tetragonal CdHf5 (space group P4/mmm)
functional: DFT (PBEsol)
mean atomic volume: 21.2 Å3/atom

Ru3Si (space group P4/mmm)
functional: HSE06 hybrid DFT
mean atomic volume: 12.8 Å3/atom

cubic AlCo2Ta (space group Fm-3m), -0.75% uniaxial strain along [110]
functional: TPSS
electronic density of states near the Fermi level (within about 0.2 eV): 0.238 states/eV per atom
mean Fermi velocity ⟨vF⟩: 4.257 10⁵ m/s
degree of spin polarisation around EF: 98.73 %
largest atomic spin magnetic moment: 1.029 μ_B
experimental value: unstrained AlCo2Ta (Fm-3m): ordered moment = 0.75 μB (for Co)

hexagonal CuNi2Ru (space group P-6m2), -2.25% uniaxial strain along [1-100], other dimensions held
functional: DFT-LDA
computed bandgap: 0.00 eV

monoclinic Al2Re3Si4 (space group C2)
functional: PET-MAD-S 1.6 (machine-learned potential)
GH: 112.7 GPa
isotropic Young's modulus in the Voigt–Reuss–Hill (VRH) scheme: 283.7 GPa
polycrystalline Poisson's ratio ν (Hill average): 0.259
longitudinal wave velocity of the polycrystalline aggregate: 5.863 km s⁻¹
transverse sound velocity vt of the polycrystalline aggregate: 3.344 km s⁻¹
θD from the mean sound velocity: 467.3 K

ZrRu2Si (space group Fm-3m)
functional: PBEsol+DMFT
largest local d moment surviving at long times in the paramagnet: 0.000 μ_B
largest instantaneous d-shell magnetic moment: 1.435 μ_B

cubic Ba4C3F (space group Pm-3m), on the lattice of Ba4O3F
functional: r2SCAN-L
electronic density of states near the Fermi level (within about 0.2 eV): 1.220 states/eV per atom

orthorhombic Zn2MgSrF8 (space group Cmmm)
functional: PET-MAD-S 1.6+D3(BJ) (machine-learned potential)
mean atomic volume: 12.9 Å3/atom

Nowotny–Juza lithium zinc arsenide, -1% uniaxial strain along [110]
functional: M11
computed direct band gap: 5.853 eV
experimental value: unstrained LiZnAs (F-43m): band gap = 1.51 eV (300 K, optical absorption edge)

rock-salt indium(III) phosphide (space group Fm-3m), -1.5% uniaxial strain along [111]
functional: DFT (PBEsol)
remark: without LO-TO splitting
highest optical phonon frequency at Γ: 177 cm⁻¹
experimental value: unstrained InP (zinc blende, F-43m): highest zone-centre phonon = 305 cm⁻¹ (single crystal, 300 K, Raman scattering)

tetragonal Al3RhRu4Ti2 (space group P4mm)
functional: DFT (PBEsol)
mean atomic volume: 13.6 Å3/atom

Pd2Ag2Al (space group I4/mmm)
functional: EAM (force field)
remark: doubtful: it relaxed to a cell whose proportions differ from the given one's by over 8%
softest optical mode frequency at q = 0 (negative if unstable): 63.80 cm⁻¹

tetragonal ordered GaMo0.5W0.5O4F (space group P-4m2)
functional: EV93
hole effective mass (harmonic mean over directions): 2.578 mₑ

hexagonal Ni3Pd3GeSi2 (space group P-6)
functional: DFT (PBEsol)
electronic density of states near the Fermi level (within about 0.2 eV): 0.260 states/eV per atom
GH: 65.22 GPa
isotropic Young's modulus in the Voigt–Reuss–Hill (VRH) scheme: 176.6 GPa
elastic constant C11: 277.1 GPa
elastic constant C12: 145.2 GPa
elastic constant C13: 183.9 GPa

monoclinic ordered Al0.5Ga0.5Te0.25Se0.5S0.25 (space group Pm)
functional: DFT-LDA
mean atomic volume: 24.8 Å3/atom

trigonal ordered Mg0.75Cd0.25O (space group P3m1), on the lattice of Mg3ZnO4
functional: DFT (PBEsol)
computed bandgap: 1.23 eV

orthorhombic ordered Ba0.75Sr0.25 (space group Cmmm)
functional: HSE06 hybrid DFT
mean atomic volume: 64.4 Å3/atom

tetragonal AlGaTi (space group P4/nmm)
functional: LAK
electronic density of states near the Fermi level (within about 0.2 eV): 0.489 states/eV per atom

monoclinic Mn2TaS6 (space group C2/m)
functional: HSE06 hybrid DFT
remark: doubtful: it includes the strain energy of another functional's geometry
formation energy per atom: -0.73 eV per atom

Fr2MoOI5 (space group I4mm)
functional: HSE06 hybrid DFT
remark: not the ground state
largest atomic spin magnetic moment: 0.472 μ_B

cubic RhYTe (space group F-43m)
functional: PET-OMAD-S (machine-learned potential)
longitudinal wave velocity of the polycrystalline aggregate: 4.624 km s⁻¹
transverse sound velocity vt of the polycrystalline aggregate: 2.417 km s⁻¹
θD from the mean sound velocity: 285.9 K

Ti2Nb (space group Cmcm)
functional: OFR2
electronic density of states near the Fermi level (within about 0.2 eV): 1.327 states/eV per atom

orthorhombic ordered Hf0.25Zr1.75Si (space group Amm2)
functional: PET-MAD-S 1.6 (machine-learned potential)
mean atomic volume: 19.5 Å3/atom

rock-salt SrO (space group Fm-3m), -0.8% biaxial strain in the (001) plane
functional: r2SCAN meta-GGA
softest optical mode frequency at q = 0 (negative if unstable): 200.4 cm⁻¹
direction-averaged optical dielectric constant: 3.522
static refractive index n(0) averaged over directions: 1.877
ne − no: -0.002
experimental value: unstrained SrO (Fm-3m): refractive index = 1.87 (at 589.3 nm, 293 K); unstrained SrO (rock-salt, Fm-3m): electronic permittivity = 3.2

tetragonal PbAl4 (space group I4/m)
functional: DFT-LDA
electronic density of states near the Fermi level (within about 0.2 eV): 0.450 states/eV per atom

tetragonal trilithium niobate (space group I-42m)
functional: HSE06 hybrid DFT
formation energy per atom: -2.48 eV per atom

Zr5RuAl4 (space group P4/mmm)
functional: PET-MAD-S 1.6 (machine-learned potential)
formation energy per atom: -0.49 eV per atom

trigonal Nb2Si3C5 (space group P3m1)
functional: HSE06 hybrid DFT
softest optical mode frequency at q = 0 (negative if unstable): 43.39 cm⁻¹

orthorhombic Ni7Co (space group Cmmm)
functional: MACE-MPA-0 (machine-learned potential)
GH: 101.5 GPa
isotropic Young's modulus in the Voigt–Reuss–Hill (VRH) scheme: 263.7 GPa
frequency of the highest optical mode at Γ in the computed cell: 283.4 cm⁻¹
polycrystalline Poisson's ratio ν (Hill average): 0.298
longitudinal wave velocity of the polycrystalline aggregate: 6.296 km s⁻¹
transverse sound velocity vt of the polycrystalline aggregate: 3.375 km s⁻¹

Nb3IrPt2 (space group P4/mmm)
functional: r2SCAN meta-GGA
remark: without LO-TO splitting
highest optical phonon frequency at Γ: 230 cm⁻¹

trigonal Ga3SbN3As (space group P3m1), on the lattice of Ga3AlN3As
functional: MACE-MPA-0 (machine-learned potential)
remark: doubtful: this method may have relaxed the cell to another structure than the given one
softest optical mode frequency at q = 0 (negative if unstable): -32.74 cm⁻¹

trigonal ordered Cd0.75Zn0.25S0.5Te0.5 (space group P3m1), at 1.5 GPa
functional: PET-MAD-S 1.6 (machine-learned potential)
softest optical mode frequency at q = 0 (negative if unstable): 27.31 cm⁻¹